First-principles data

- Al2Se2Te (space group I41md), at 2 GPa: DFT-LDA calculated direct gap Eg,dir 2.332 eV
- ScZnPO (space group P4/nmm), in the unit cell of YZnPO: r2SCAN0 calculated direct gap Eg,dir 2.646 eV
- Y2SiMoO8 (space group I-4): r2SCAN-L calculated direct gap Eg,dir 2.413 eV
- AgMgInSe3 (space group Cm): DFT (PBEsol) calculated direct gap Eg,dir 0.186 eV
- CaAg2Se2 (space group P-3m1), in the unit cell of SrAg2Se2: HSE06 hybrid DFT calculated direct gap Eg,dir 1.431 eV
- Cs2N3I (space group P4/mbm): revM06 calculated direct gap Eg,dir 6.650 eV
- In2O3 (space group C2/m): HSE06 hybrid DFT calculated direct gap Eg,dir 2.247 eV; vs measured: In2O3 (Ia-3): optical gap 3.7 eV (roughly, the onset of strong absorption, above a weak onset, at an unstated temperature)
- SrTa2O6 (strontium metatantalate) (space group P4/mmm): HSE06 hybrid DFT calculated direct gap Eg,dir 4.182 eV; vs measured: SrTa2O6 (orthorhombic, Pnma): band gap 4.4 eV